DFT (r2SCAN) gives a neutral barium vacancy (site 2 of 2) in trigonal Ba3HfTi2O9 (P-3m1) (30 atoms per supercell) an average outward displacement of the defect's nearest neighbors of 0.022 Å and a maximum host-atom displacement of 0.177 Å. SevenNet-0 (machine-learned potential) predicts that orthorhombic Mn2Fe2Pd3Ni (F222) (remark: doubtful: it relaxed to a cell whose proportions differ from the given one's by over 8%) has a volume per atom of 14.2 Å³ per atom. DFT (PBEsol) gives tetragonal Na2TlNbO4(100) surface (I-42m) (14.7 Å thick) a γ_surf of 0.50 J m⁻². DFT (r2SCAN) gives tetragonal SmVO4 (I4_1/a) a volume per atom of 12.4 Å³ per atom. In experiments on SmVO4 (I41/amd), the volume is 13.89 Å³/atom (diffraction). DFT (PBEsol) predicts that Y8Ge5S (I-4) has a density of states within about 0.4 eV of the Fermi energy of 0.649 states/eV per atom. r2SCAN+D3(BJ)-ATM predicts that Mg2SnO4 (Pbam) has a volume per atom of 11.0 Å³ per atom. DFT (r2SCAN) gives rhombohedral Co2ZnSn4(10-11) surface (R-3m) (7.2 Å thick) a mean distance to the closest neighbouring atom of 2.537 Å, a z_max − z_min of the slab's atomic positions of 5.955 Å and a closest atom–atom distance of 2.425 Å. hybrid DFT (HSE06) predicts that hexagonal IrAl6Si2(10-10) surface (P-62m) (17.3 Å thick) has a density of states within about 0.2 eV of the Fermi energy of 0.165 states/eV per atom. DFT (PBEsol) predicts that titanium-site hafnium (next to 6 Ga and 6 Ti) in orthorhombic Ti2Ga (Cmcm) (dopant: Hf, 4.17%) has a density of states within about 0.4 eV of the Fermi energy of 1.040 states/eV per atom. MACE-MPA-0 (machine-learned potential) predicts that orthorhombic ZrPdSn(010) surface (Pnma) (9.0 Å thick) (remark: doubtful) has a γ_surf of 1.30 J m⁻². DFT (PBEsol) gives trigonal Cu2FeAlO4(10-10) surface (P-3m1) (9.8 Å thick) (remark: doubtful: the run may have ended in a false, metastable or unconverged electronic or spin state) a γ_surf of 0.87 J m⁻². DFT (PBEsol) gives neutral antisite nitrogen on the chlorine sublattice in cubic CuH3NCl (I2_13) (48 atoms per supercell) a total spin moment per cell of 2 μ_B and a maximum atom-resolved spin moment of 1.026 μ_B. hybrid DFT (HSE06) predicts that the (100) surface of Pb4SnSe2Te3 (I4mm) (4.4 Å film) has an electron affinity (EA) of 3.30 eV. vdW-DF2 gives orthorhombic Ti3Ni(001) surface (Cmcm) (4.1 Å thick) a density of states within about 0.2 eV of the Fermi energy of 1.535 states/eV per atom. hybrid DFT (HSE06) predicts that orthorhombic Zn3NiO4 (Cmmm) (remark: not the ground state) has a formation energy of -1.42 eV per atom. HISS predicts that tetragonal NaMg2InSe4(100) surface (I-42m) (15.6 Å thick) has an electron affinity (EA) of 4.06 eV. hybrid DFT (HSE06) predicts that tungsten-site chromium in hexagonal WRh3 (P6_3/mmc) (on 1 of 6 sublattice sites) has a substitutional energy of 0.68 eV. HISS+SOC predicts that the (110) surface of Ru2RhAl3 (P4/mmm) (4.2 Å film) (remark: doubtful: it includes the strain energy of another functional's geometry) has a γ_surf of 2.66 J m⁻². DFT (r2SCAN) gives orthorhombic BaAg2VS4(010) surface (I222) (7.0 Å thick) a maximum atom-resolved spin moment of 0.988 μ_B. DFT (PBEsol) gives orthorhombic V4Pd(100) surface (Fmmm) (9.2 Å thick) a density of states within about 0.2 eV of the Fermi energy of 1.290 states/eV per atom. N12 predicts that cubic Cs2SiH6(110) surface (Fm-3m) (11.8 Å thick) has a VBM depth below vacuum of 3.95 eV. DFT-LDA gives orthorhombic Ca2GeS4 (Fddd) an electron effective mass of 0.59 mₑ. hybrid DFT (HSE06) predicts that silicon-site indium in hexagonal SrRh6Ge3Si (P-6m2) (on 1 of 6 sublattice sites) has a substitutional energy of 2.88 eV. DFT (PBEsol) gives germanium-site aluminum in tetragonal Sr2Cu3Ga4Ge (P-4m2) (on 1 of 4 sublattice sites) a density of states within about 0.4 eV of the Fermi energy of 0.398 states/eV per atom.